DFT results

r²SCAN-L predicts that Cs2TlAgBr6 [Fm-3m] has a formation energy of -1.17 eV/atom.

In experiments on Na2Ti3O7 (P21/m), the formation enthalpy is -3482 kJ/mol (298 K, Kubaschewski's thermochemical tables). vdW-DF-cx gives Na2Ti3O7 (sodium titanium oxide) [P2_1/m] a formation energy of -2.89 eV/atom.

MS2 predicts that Cl1 Mo1 Na3 O4 [P4/nmm] has a formation energy of -2.06 eV/atom.

When RhPb (P6/mmm) is measured, the formation enthalpy is -33 kJ/mol, or -0.171 eV/atom (high-temperature direct synthesis calorimetry). LAK predicts that intermetallic RhPb [P6/mmm] has a formation energy of -0.07 eV/atom.

In the lab, MgCr2O4 (spinel, Fd-3m) shows a formation enthalpy of -2.6322 eV/atom (298 K). PBEsol predicts that CaTi2O4-type MgCr2O4 has a formation energy of -2.17 eV/atom.

As measured, LaNi (Cmcm) has a formation enthalpy of -49.6 kJ/mol (CrB type). PBE+D3 predicts that LaNi [Cmcm] has a formation energy of -0.30 eV/atom.

In experiments on CaAl2 (Fd-3m), the formation enthalpy is -100 kJ/mol. LDA gives C15 CaAl2 [Fd-3m] a formation energy of -0.38 eV/atom.

As measured, InCl3 (C2/m) has a formation enthalpy of -128.5 kcal/mol (298 K). HSEsol predicts that InCl3 (indium chloride) [C2/m] has a formation energy of -1.27 eV/atom.

In the lab, ZrCo2 (Fd-3m) shows a formation enthalpy of -107 kJ/mol (298 K, direct synthesis calorimetry). vdW-DF3-opt2 predicts that C15 ZrCo2 [Fd-3m] has a formation energy of -0.36 eV/atom.

r²SCANh gives Na2Ta4O11 (sodium tantalum oxide) [R-3c] a formation energy of -3.01 eV/atom.

Experiment gives LiAlO2 (P41212) a formation enthalpy of -1190 kJ/mol (298 K, Kubaschewski's thermochemical tables). HSE06+D3 gives tetragonal γ-LiAlO2 a formation energy of -2.89 eV/atom.

r²SCAN+D3 predicts that Pb3BiV3O12 (lead bismuth vanadium oxide) [Cc] has a formation energy of -2.10 eV/atom.